Calculated properties

Sr₄GeSeI₂ in P2/m, #10 | PBE0 | theoretical band gap 1.3 eV
CsKH2S2 in Pm | GW (G0W0 from HSE06) | theoretical band gap 5.8 eV
InGa₂B₂P₅ in R3m, #160 | HSE12s | theoretical band gap 0.7 eV
W₃MoS₃Se₅ in P3m1, #156, under 4.5 GPa | HSE06+D3(BJ) | theoretical band gap 0.6 eV
ordered Sc₀.₈₇₅Ga₀.₁₂₅N in I4/mmm, #139, cell parameters taken from Sc₇InN₈ | HSEsol | theoretical band gap 1.1 eV
Ca₂LaAl₉ in R3̄m, #166 | LDA | theoretical band gap 0.0 eV
trirutile-type magnesium ditantalate, (001)-plane biaxial strain: -1.5% | HSE06 | theoretical band gap 4.5 eV [measured: unstrained MgTa2O6 (P42/mnm): band gap 4.28 eV (absorption edge in optical transmission)]
AlGa₂P₂Sb in Cm, #8, (100)-plane biaxial strain: +1% | TPSSh | theoretical band gap 1.4 eV
BaMg₂In₂ in I4/mmm, #139, cell parameters taken from BaMg₂Au₂ | PBEsol | theoretical band gap 0.0 eV
Cd₂GeSiP₄ in I4̄, #82 | HSE03+SOC | theoretical band gap 1.9 eV
tetragonal potassium hydrogen fluoride | HSE06 | theoretical band gap 9.4 eV
RhNiSi4 in R-3m | LDA | theoretical band gap 0.0 eV
Na₂LiInBr₂Cl₄ in P1, #1, -1.6% axial strain in the [100] direction | LDA | theoretical band gap 3.2 eV
Al₃P₂As in P3m1, #156, under 2 GPa | r²SCAN | theoretical band gap 1.6 eV
Pt2InF8 in C2/m, +3% biaxial strain in the (010) plane, other dimensions held | HISS | theoretical band gap 0.0 eV
ordered Mg₀.₅Zn₀.₅Se in R3̄m, #166 | HISS | theoretical band gap 1.6 eV
ordered In₀.₂₅Al₀.₇₅P in P4̄3m, #215 | HSE06 | theoretical band gap 2.4 eV
cubic ruthenium ditelluride, under 2 GPa | WC (remark: doubtful: the gap is so narrow that the bands may be crossed or inverted) | theoretical band gap 0.0 eV [measured: RuTe2 (Pa-3) at ambient pressure: band gap 0.39 eV (single crystal, optical absorption)]
Sc₃Ir₂Sn₃ in P6̄2m, #189 | r²SCAN | theoretical band gap 0.0 eV
NaGaGeSe₂S₂ in C2, #5 | B3LYP | theoretical band gap 3.5 eV
Ru3Pt2Ni in P4/mmm, +0.75% biaxial strain in the (100) plane | HSE06 | theoretical band gap 0.0 eV
CsBi2F7 in Cmmm | r2SCAN0 | theoretical band gap 5.9 eV
Ti₂Pt₂GeSi in R3m, #160 | TASK | theoretical band gap 1.2 eV
Co3Al2 in R-3m | HSE06 | theoretical band gap 0.0 eV
CuCNSe in R3m, #160 | DD-r2SCANH | theoretical band gap 3.7 eV
AgAl₂AsSe₂ in I4̄m2, #119 | LDA | theoretical band gap 0.7 eV
cadmium metaborate (CdB₂O₄) in Cccm, #66, +0.8% axial strain in the [100] direction | HSE06 | theoretical band gap 4.9 eV
CoSnSi in F4̄3m, #216 | PBEsol | theoretical band gap 0.0 eV
B₆C in R3̄m, #166 | SCAN+rVV10 | theoretical band gap 0.0 eV
AlBAs₂ in P4̄m2, #115, (001) in-plane biaxial strain of +1.5%, no out-of-plane cell relaxation | PBEsol | theoretical band gap 0.4 eV
calcium nickel nitride (CaNiN) in P4₂/mmc, #131 | r2SCAN-L | theoretical band gap 0.0 eV
Cu₂SiS₃ in Cmc2₁, #36 | HSE06 | theoretical band gap 2.3 eV [measured: Cu2SiS3 (phase not stated): band gap 2.56 eV]